Simulation summary

MoSi3C4 [P3m1]
functional: GGA-PBEsol
length of lattice vector a: 3.089 angstrom
c lattice constant: 10.60 angstrom

α-cristobalite germania(0 0 1) [P41212, #92], 9.0 Å thick film
functional: GGA-PBEsol
surface formation energy: 1.5 J/m²

SnSiGe2 [P-4m2, #115]
functional: PET-OMAD-S (machine-learned potential)
V/N: 25 Å³ per atom

CaSnO3 [R-3]
functional: GGA-PBEsol
computed band gap E_g: 3.1 eV
observed: band gap = 4.4 eV (powder, optical absorption)

LuNi4P2 [P42/mnm]
functional: GGA-PBE
DOS within ~0.4 eV of E_F: 0.678 states/eV per atom

Lu2Si4TaNbO16 [P-4m2]
functional: GGA-PBEsol
static k value: 13

rock salt lutetium bismuthide [Fm-3m, #225]
functional: optB86b-vdW
remark: doubtful: it includes the strain energy of another functional's geometry
formation enthalpy: -0.7 eV/atom

Fe4SeTe3 [Amm2, #38]
functional: PBE+D3(BJ)
DOS within ~0.2 eV of E_F: 0.660 states/eV per atom
spin polarization around the Fermi energy: 22.62 %
largest atomic spin magnetic moment: 1.949 μ_B

spinel magnesium gallate, neutral Mg-site vacancy (V_Mg), relative to the pure elements, supercell of 28 atoms
functional: GGA-PBE
formation enthalpy: 8.6 eV

Cd4SeTe3 [R3m]
functional: bond-order (force field)
V/N: 32 Å³ per atom

WTe2 (tungsten ditelluride) [Pmn21, #31], 2D form, 2-layer
functional: PBE+D3(BJ)
average nearest-neighbor distance ⟨d_NN⟩: 2.742 angstrom
vertical distance between the top and bottom atoms: 11.03 angstrom
average layer spacing d_avg: 6.853 angstrom

CoFe(0 0 1) [Imma, #74], 15.9 Å thick film
functional: r²SCAN
DOS within ~0.2 eV of E_F: 0.514 states/eV per atom
spin polarization around the Fermi energy: -52.16 %
largest atomic spin magnetic moment: 3.080 μ_B

WMoN2 [P63/mmc, #194], neutral W-site vacancy (V_W), 32 atoms/cell
functional: PW91
DOS within ~0.4 eV of E_F: 0.345 states/eV per atom

skippenite (Bi2Se2Te) [R-3m, #166], 2D form, 2-layer
functional: r2SCAN+D3(BJ)
ionization energy: 5.7 eV

Li2TaSbO6(11-20) [R-3, #148], 5.2 Å thick film
functional: GGA-PBE
E_vac − E_CBM: 4.1 eV

PtAu [P4/mmm], In substituting for Au (next to 8 Au and 4 Pt), 1 in 12
functional: GGA-PBEsol
remark: doubtful
ΔE_sub: -1.0 eV